| Compound | Space group | System | measured | Functional | Remark | Result |
|---|---|---|---|---|---|---|
| rhombohedral Mo6US8 | R-3, rhombohedral | - | - | SOGGA11 | - | DOS near EF (about ±0.4 eV) 0.469 states/eV per atom; spin polarisation of the electronic states near the Fermi level 76.99 %; highest spin moment of any atom 2.076 μB |
| tetragonal ZnPd2Fe | I4/mmm, tetragonal | up-up-down-down magnetic structure | - | HSE | - | DOS near EF (about ±0.4 eV) 0.239 states/eV per atom; highest spin moment of any atom 3.489 μB |
| monoclinic Ta2TiWO8 | Cm, monoclinic | - | - | GGA-PBEsol | - | DOS near EF (about ±0.4 eV) 0.191 states/eV per atom |
| cubic InPt2Zr | Fm-3m, cubic | - | - | GGA-PBEsol | - | DOS near EF (about ±0.4 eV) 0.565 states/eV per atom |
| orthorhombic AlIn5P3Sb3 | Amm2, orthorhombic | +0.8% [010] uniaxial strain | - | GGA-PBEsol | - | DOS near EF (about ±0.4 eV) 0.368 states/eV per atom; energy relative to the unstrained structure 0.564 meV/atom; uniaxial stress (tension positive) 0.921 GPa |
| C12H12Cl4AuN2 | P-1 | at 1.5 GPa | - | DFT-LDA | - | DOS near EF (about ±0.4 eV) 0.111 states/eV per atom |
| Ta3Co4Ge2Si2 | Immm | - | - | mBEEF | - | DOS near EF (about ±0.4 eV) 0.487 states/eV per atom |
| monoclinic ScY5Sb6 | C2/m, monoclinic | - | - | HLE17 | - | DOS near EF (about ±0.4 eV) 0.125 states/eV per atom |
| BaSrCdLaTe4 | Imma | Imma order with 50% unlike pairs | - | HSE | doubtful: the average over energy may be far from the value at the Fermi level itself, and can even change the other way | DOS near EF (about ±0.4 eV) 0.408 states/eV per atom |
| 4Hc-TaSe2 | - | +6.75% shear deformation between [11-20] and [0001] | - | r2SCAN+D3(BJ) | - | DOS near EF (about ±0.4 eV) 0.638 states/eV per atom; energy relative to the unstrained structure 3.067 meV/atom; shear component of the stress tensor -0.022 GPa |
| hexagonal CoFe3Ta2 | P63/mmc, hexagonal | - | - | r²SCAN | - | DOS near EF (about ±0.4 eV) 1.066 states/eV per atom; spin polarisation of the electronic states near the Fermi level -9.97 %; highest spin moment of any atom 1.980 μB |
| tetragonal Li3Pt12Co | P4/mmm, tetragonal | - | - | SOGGA | - | DOS near EF (about ±0.4 eV) 0.779 states/eV per atom; spin polarisation of the electronic states near the Fermi level -18.96 %; highest spin moment of any atom 1.968 μB |
| hexagonal AlNb3N2 | P63/mmc, hexagonal | -2% isotropic strain within the (0001) plane | - | GGA-PBEsol | - | DOS near EF (about ±0.4 eV) 0.606 states/eV per atom; energy relative to the unstrained structure 12.82 meV/atom; average in-plane stress (σxx + σyy)/2 (tensile > 0) -7.460 GPa |
| rhombohedral Co3Y | R-3m, rhombohedral | +0.8% [0001] uniaxial strain | unstrained Co3Y (R-3m): ordered moment 0.8 μB (single crystal, for Co, polarised neutron diffraction) | GGA-PBEsol | - | DOS near EF (about ±0.4 eV) 1.332 states/eV per atom; spin polarisation of the electronic states near the Fermi level -55.75 %; highest spin moment of any atom 1.442 μB; energy relative to the unstrained structure 0.396 meV/atom; uniaxial stress (tension positive) 1.365 GPa |
| rhombohedral Ni3IrTi3Si5 | R3m, rhombohedral | +1% isotropic strain within the (0001) plane | - | GGA-PBEsol | - | DOS near EF (about ±0.4 eV) 0.510 states/eV per atom; energy relative to the unstrained structure 2.169 meV/atom; average in-plane stress (σxx + σyy)/2 (tensile > 0) 2.550 GPa |
| trigonal W3NbS7Se | P3m1, trigonal | - | - | rev-vdW-DF2 | - | DOS near EF (about ±0.4 eV) 0.216 states/eV per atom |
| trigonal Cr3W3C2N4 | P3m1, trigonal | keeping the Nb3Cr3C2N4 lattice | - | r²SCAN | - | DOS near EF (about ±0.4 eV) 0.483 states/eV per atom; spin polarisation of the electronic states near the Fermi level 27.13 %; highest spin moment of any atom 2.656 μB |
| InMn4NiSe8 | F-43m | - | - | PBEsol+SOC | - | DOS near EF (about ±0.4 eV) 0.673 states/eV per atom; highest spin moment of any atom 3.408 μB; maximum absolute site-resolved orbital moment m_orb 0.048 μB |
| UTcC2 | Pnma | +3% shear strain between [001] and [100] | - | optB86b-vdW | - | DOS near EF (about ±0.4 eV) 1.243 states/eV per atom |
| monoclinic La8Sb2Te4SeS | C2/m, monoclinic | - | - | BEEF-vdW | - | DOS near EF (about ±0.4 eV) 0.713 states/eV per atom |
| tetragonal MnN | I4/mmm, tetragonal | - | MnN (theta-MnN, tetragonally distorted NaCl type, I4/mmm): ordered moment 3.3 μB (for Mn, 300 K, neutron powder diffraction) | HSE | - | DOS near EF (about ±0.4 eV) 0.207 states/eV per atom; highest spin moment of any atom 3.568 μB |
| monoclinic Ti6C3S2 | C2/m, monoclinic | - | - | HSE | - | DOS near EF (about ±0.4 eV) 0.361 states/eV per atom |
| orthorhombic InCdZn6Ca8 | Cmmm, orthorhombic | - | - | optPBE-vdW | - | DOS near EF (about ±0.4 eV) 0.669 states/eV per atom |
| monoclinic Ta3Cd2O8 | C2/m, monoclinic | - | - | GGA-PBEsol | - | DOS near EF (about ±0.4 eV) 0.320 states/eV per atom |